Formula  Method  Volume [Å³ per atom]  experiment
chalcopyrite copper thiogallate  HSE06  19.0  volume = 18.72 Å³/atom (diffraction)